Within HSE06@PBE, BiF5 (bismuth(V) fluoride) (space group No. 87) is found to have a theoretical E_gap (HOMO-LUMO) of 4.008 eV.

A thin film exposing the (001) face of ordered Mg0.5Zn0.5O (around 9 Å thick, {100} surface in the parent cubic setting, substitutional Sn on the outermost Zn sites) was studied in HSE06@PBE, where its theoretical Eg^dir equals 3.697 eV.

Within r²SCAN+D4, ordered InSe0.75S0.25 (space group No. 31) is found to have a reciprocal of the direction-averaged inverse hole effective mass of 0.238 m₀.

the δ-TaNi3(001) surface (4.5-Å-thick slab) was studied in DFT-PBEsol, where its DOS near EF (about ±0.2 eV) equals 0.792 states/eV per atom.

Within DFT-PBEsol, the (010) surface of Hf2ZrMoC4 (space group C2/m) (4.9 Å film) is found to have an electron work function of 3.48 eV.

Within MACE-MPA-0 (machine-learned potential), LiAg2Ge (space group Fm-3m) is found to have an enthalpy of formation of -0.16 eV/atom.

ordered W0.8Mo0.2N (space group No. 38) was studied in WC, where its DOS near EF (about ±0.4 eV) equals 0.515 states/eV per atom.

Within DFT-PBE, half-Heusler ZrCoBi is found to have an atomic volume of 20.0 Å3/atom.

the RuAl2(100) surface (space group No. 139) (12.5-Å-thick slab) was studied in DFT-PBE, where its electron work function equals 4.29 eV.

TiHfZrNbO8 (space group No. 47) was studied in DFT-PBEsol, where its atomic volume equals 11.9 Å3/atom.

Experiment gives Li2BaSi (Pmmn) a volume of 25.00 Å³/atom (diffraction). Within DFT-PBE, Li2BaSi (space group No. 59) is found to have an atomic volume of 24.9 Å3/atom.

An In dopant on a Si site in ordered Ge0.75Si0.25 (space group No. 187) (1-in-8 replacement) was studied in DFT (LDA), where its ΔE_sub equals 0.67 eV.

A H dopant on an O site (next to 2 Fe) in Ba2FeTaO6 (barium iron tantalate) (space group No. 123) (x_H = 8.33%) was studied in DFT (LDA), where its DOS near EF (about ±0.4 eV) equals 0.220 states/eV per atom and its spin polarization near the Fermi level equals -77.99 %.

HfTiO4 (space group P21) was studied in DFT-PBEsol, where its smallest interatomic separation equals 1.842 Å.

Within DFT (LDA), the PdNi2(101) surface (space group No. 139) (12.9-Å-thick slab) is found to have a net spin moment of 0.57 Bohr magnetons per atom.

Measurements on bulk CdCl2 (R-3m) find a band gap of 6.4 eV (single crystal, near-normal-incidence reflectance). A sheet of CdCl2 (space group R-3m) (2 layers) was studied in HSE06@PBE, where its theoretical band gap equals 5.09 eV.

Within rSCAN, a sheet of MnBi2Te4 (space group R-3m) (2 layers) is found to have a maximum local spin moment of 4.332 Bohr magnetons.

Within DFT-PBEsol, the C49 titanium disilicide(001) surface (3.6-Å-thick slab) is found to have a DOS near EF (about ±0.2 eV) of 0.667 states/eV per atom.

Experimentally, AlAs (F-43m) has a volume of 22.67 Å³/atom (diffraction). Within DFT (LDA), rock-salt aluminium arsenide (space group No. 225) is found to have an atomic volume of 17.8 Å3/atom.

the ordered Ge0.5Si0.5O2(010) surface (space group No. 31) (8.7-Å-thick slab) was studied in PBE+D3(BJ), where its ionization potential (IP) equals 8.35 eV.

The (010) surface of Ta2AsP (space group Imm2) (3.4 Å film) was studied in DFT-PBE, where its ionization potential (IP) equals 4.80 eV.

Within DFT-PBEsol, a sheet of TaNb3C2S4 is found to have a DOS near EF (about ±0.4 eV) of 0.263 states/eV per atom and a mixing energy relative to isostructural Nb2CS2 and Ta2CS2 sheets of -1.935 meV per atom.

Within PET-OMat-S (machine-learned potential), CoAgSiGe (space group Pmc21) is found to have an enthalpy of formation of -0.06 eV/atom.

A Re dopant on a W site in NbWS2Te2 (space group No. 187) (1-in-4 replacement) was studied in r²SCAN+rVV10, where its lattice parameter a equals 3.361 Å, its c-axis lattice parameter equals 13.62 Å, its avg. dopant–NN distance (6 neighbors) equals 2.430 Å and its ΔV_atom/V_atom equals 0.966 %.

Cl substituting for O (next to 1 Al) in In2ScAlO6 (space group P-6m2) (1 in 18) was studied in DFT-r2SCAN (remark: doubtful: it includes the strain energy of another functional's geometry), where its ΔE_sub equals 4.99 eV.

Within RPBE, the CdSb4(001) surface (space group No. 14) (13.6-Å-thick slab) (remark: doubtful: it includes the strain energy of another functional's geometry) is found to have a surface energy γ of 0.26 J/m^2.

Within MACE-MPA-0 (machine-learned potential), NiAg2Cu2Al5 (space group No. 8) is found to have an enthalpy of formation of -0.20 eV/atom.

the TaNbAsP(010) surface (space group No. 44) (6.8-Å-thick slab) was studied in DFT-PBEsol, where its DOS near EF (about ±0.2 eV) equals 0.599 states/eV per atom.

Within DFT-PBE, TaVN (space group No. 129) is found to have a single-crystal elastic constant C33 of 429.2 GPa and a single-crystal elastic constant C44 of 123.4 GPa.

the Mn2Fe3(001) surface (space group No. 12) (4.4-Å-thick slab) was studied in DFT-PBEsol, where its net spin moment equals 2.50 Bohr magnetons per atom.

A Zn dopant on an Au site in aurostibite (gold diantimonide) (x_Zn = 25%) was studied in DFT-r2SCAN, where its lattice parameter a equals 6.720 Å, its avg. dopant–NN distance (6 neighbors) equals 2.788 Å and its ΔV_atom/V_atom equals -0.620 %.

Within DFT-r2SCAN, a 2D slab of Cr2ICl2Br3 (remark: doubtful) is found to have an E_vac − E_CBM of 4.88 eV.